DFT results

formula & symmetry & system & theory & remark & magnetization M [Bohr magnetons per atom] & lab value \\
\hline
MoFeGa & Imm2 & spins up-up-down & mBEEF & - & 0.17 & - \\
ScNbMnFe & P4$_{2}$/mmc & - & r2SCAN meta-GGA & - & 0.78 & - \\
TaNi & Pm$\bar{3}$m & on the lattice of TaCu & optB88-vdW & - & 0.00 & - \\
ZrCo2Ga & Fm-3m & on the lattice of ZrPd2Ga & PBEsol+SOC & - & 0.26 & - \\
CaTiF$_{5}$ & C2/c & - & DFT (PBEsol) & - & 0.14 & - \\
CrAu$_{5}$ & Cmmm & - & TM & - & 0.70 & - \\
TiNiCo$_{2}$ & P4/mmm & - & r2SCAN meta-GGA & doubtful & 0.45 & - \\
Co$_{2}$AlGe & Fm$\bar{3}$m & - & HSE06 hybrid DFT & - & 0.40 & - \\
Cu$_{2}$VGaO$_{4}$ & P$\bar{6}$m2 & - & r2SCAN meta-GGA & - & 0.25 & - \\
CrPt5 & P4/mmm & -1% biaxial strain in the (001) plane & WC & - & 0.06 & - \\
USSe & Pnma & +0.5% uniaxial strain along [100] & DFT (PBEsol) & - & 0.66 & USSe (Pnma): net moment = 0.363 μB/atom (at 2 K, by SQUID magnetometry, on a single crystal) \\
Hf$_{3}$Zr$_{2}$CrN$_{6}$ & P2/m & -1% uniaxial strain along [100] & r2SCAN meta-GGA & - & 0.18 & - \\
Ti$_{2}$CoAl$_{5}$ & P4/mmm & - & TASK & doubtful: the run may have ended in a false, metastable or unconverged electronic or spin state & 0.19 & - \\
Fe5Pt2PdNi2 & P4/mmm & -1.2% biaxial strain in the (100) plane & r2SCAN meta-GGA & - & 1.74 & - \\
MnPt$_{9}$Au$_{2}$ & P4/mmm & +0.75% biaxial strain in the (100) plane & OFR2 & - & 0.38 & - \\
MnFe$_{2}$CoNi$_{2}$ & Pmmm & on the lattice of MnFe2PtNi2 & r2SCAN meta-GGA & - & 2.09 & - \\
Mn3Pt4Ni & Cmmm & +3.6% uniaxial strain along [100], other dimensions held & DFT (PBEsol) & - & 0.00 & - \\
SrCo$_{2}$O$_{3}$ & Cmmm & - & r2SCAN meta-GGA & doubtful & 0.45 & - \\
Mg$_{2}$Fe$_{3}$Al & R$\bar{3}$m & - & PBEsol+SOC & - & 0.95 & - \\
Fe$_{6}$InSi & R$\bar{3}$m & - & r2SCAN+rVV10 & - & 1.87 & - \\
FeB$_{2}$ & P6/mmm & on the lattice of AlB2 & DFT-LDA & - & 0.71 & - \\
PbMnWO$_{6}$ & P312 & spins parallel & HSE06 hybrid DFT & - & 0.33 & - \\
VAu$_{4}$ & C2/m & +3% biaxial strain in the (100) plane & PBEsol+SOC & - & 0.00 & unstrained VAu4 (I4/m): saturation moment per atom = 0.2 μB (approximate, one of several experimental values) \\
1T-VSe2 & P-3m1 & at 1 GPa & AM05+SOC & - & 0.21 & - \\
Fe$_{6}$InGe & P4/mmm & on the lattice of Fe6AlGe & r2SCAN+rVV10 & - & 1.83 & - \\
NpCuAsO & P4/nmm & - & DFT-LDA & - & 0.77 & - \\
Mn$_{2}$NiSn$_{3}$ & Cmmm & - & PBEsol+SOC & - & 0.86 & - \\
BaRuGeO6 & P312 & - & DFT-LDA & - & 0.13 & - \\
Mn$_{7}$Fe$_{2}$O$_{6}$ & C2/m & - & HSE06 hybrid DFT & doubtful: the run may have ended in a false, metastable or unconverged electronic or spin state & 2.24 & - \\
Mo$_{4}$IrCoSi$_{2}$ & P$\bar{4}$m2 & - & DFT (PBEsol) & - & 0.15 & - \\
FePt$_{4}$PdAs & P4/mmm & - & DFT-LDA & - & 0.00 & - \\
Ce2AgAuSn2 & P3m1 & - & r2SCAN meta-GGA & - & 0.34 & - \\